Computed values

[r²SCAN] Pt2NiCd [C2/m, No. 12] (remark: doubtful: it includes the strain energy of another functional's geometry): formation energy from the elements = -0.11 eV per atom
[LDA] Zr2CN [P4/mmm, No. 123], (110) face, film 9.2 angstroms in thickness (remark: doubtful: it includes the strain energy of another functional's geometry): specific surface energy = 1.77 J m-2
[PET-OMat-S (machine-learned potential)] ZrPtSi2 [Pmn21, No. 31]: bulk elastic modulus = 151 GPa
[PBE+D3] In3Se2S [Cm, No. 8], two-dimensional structure, 2-layer slab: EA = 4.57 eV
[PBE] HfZrO4 [I41/a], (110) surface, 5.4 Å film: specific surface energy = 1.57 J m-2
[MACE-MPA-0 (machine-learned potential)] Ta2O5 [Cmmm], (010) surface, 6.6 Å film: specific surface energy = 0.70 J m-2
[GFN1-xTB (tight binding)] TaMo3Se8, two-dimensional structure: DOS near E_F (about ±0.4 eV) = 0.632 states/eV per atom
[PBE] ZrSnSi2O8 [Immm, No. 71]: average high-frequency dielectric constant = 4.379
[revTPSS] PbPSe3 [P21/c, No. 14], I(Se) (site 1 of 3), 1 of 24 replaced (remark: doubtful: it includes the strain energy of another functional's geometry): substitution energy = 0.91 eV
[PBE] WMoGe2Si2 [C2/m, No. 12]: formation energy from the elements = -0.20 eV per atom
[HSE06] In3As2Sb [P3m1, No. 156], (11-20) face, film 6.6 angstroms in thickness: calculated min. direct gap = 1.148 eV
[PBE] Mg2Zn2S3Te [Amm2, No. 38]: cell volume per atom = 24.0 Å³ per atom
[HSE06@PBE] InGaN2 [P3m1, No. 156], (11-20) face, film 5.0 angstroms in thickness: calculated band-gap energy = 1.62 eV; vs experiment: In0.5Ga0.5N (alloy, wurtzite, P63mc): band gap = 1.75 eV (film, 295 K, optical absorption)
[PBE] SnGeSi [P3m1], Al substituting for Ge (next to 3 Ge and 1 Si), 1 in 12 (remark: doubtful): total magnetization of the cell = 0.213 μ_B, maximum local spin moment = 0.007 μ_B
[PBE] SnGe4Si [Imm2, No. 44], (010) face, film thickness: 4.1 Å, termination: H (remark: doubtful: it includes the strain energy of another functional's geometry): E_surf with the bulk solid and H2 molecules as reference states = 0.307 J m-2
[r2SCAN+D3(BJ)] CdTeMoO6 [P-421m, No. 113]: effective mass of electrons = 1.57 m_e